Computed values

* Sr3P2 in #164: LDA calculated band gap 0.6 eV
* AlZr4InC2 in P-6m2, on the lattice of MgZr4InC2: HSEsol calculated band gap 0.0 eV
* Li2O in #225: HSE06 calculated band gap 6.7 eV; vs expt.: band gap 8.0 eV (single crystal)
* GeS2 in #43: HSE06 calculated band gap 3.6 eV; vs expt.: GeS2 (amorphous, glass): optical gap 3.2 eV (approximate)
* PtLi2O3 in #12, uniaxial strain ε = +1.5% along [100]: rVV10 calculated band gap 2.0 eV; vs expt.: unstrained PtLi2O3 (C2/m): band gap 2.3 eV (UV-visible reflectance)
* Pt2KSe3 in #166, constrained to the RbPt2Se3 lattice: PBEsol calculated band gap 1.0 eV
* Pt3TeSSe4 in #156, (0001) plane strained biaxially by -1%: r2SCAN+rVV10 calculated band gap 0.0 eV
* ordered Ga0.2Al0.8P in #82: BEEF-vdW calculated band gap 1.9 eV
* ordered In0.6Al0.4N in #119: HSE06 calculated band gap 1.5 eV; vs expt.: In0.6Al0.4N (alloy, P63mc): optical gap 2.3 eV (film, 298 K, apparent gap, high residual carrier concentration, optical transmittance)
* NiMn2Cr in #123: LDA (remark: doubtful) calculated band gap 0.0 eV
* Al2Mo3Ru3 in #155: PBEsol+DMFT calculated band gap 0.0 eV
* PbCs2Br4 in #12, (010) plane strained biaxially by +1%: DD-RSH-CAM calculated band gap 5.0 eV